Simulation summary

r2SCAN predicts that NaTaO3 (sodium metatantalate) [R-3] has an energy gain on self-trapping of an excess electron of 0.86 eV, a self-trapped electron level depth of 2.20 eV and a depth of the small electron polaron state localised on tantalum of 2.20 eV. PBE predicts that a (0 1 0)-oriented Cs7Li2Si2O8 surface [P-1] has a work function of 1.4 eV. PBE predicts that a (1 0 0)-oriented CuNi2S4 surface [Fd-3m] (spin-paired calculation) has a surface energy of 0.5 J/m^2. r2SCAN predicts that LiPt2Al [Fm-3m] has a volume of 13 Å3/atom. r2SCAN gives the (001) surface of BaNi2As2 [P4/mmm] a surface energy of 0.6 J/m^2. HSE06 gives TaSbO4 [C2/c] a computed band-gap energy of 3.4 eV. Experiment gives TaSbO4 (Pna21) a band gap of 3.7 eV (powder, diffuse reflectance). r2SCAN gives CuGa3S5 [C2] a formation enthalpy of -0.8 eV/atom. r2SCAN gives Ba2Zn(BO3)2 [R-3m] a formation enthalpy of -2.7 eV/atom.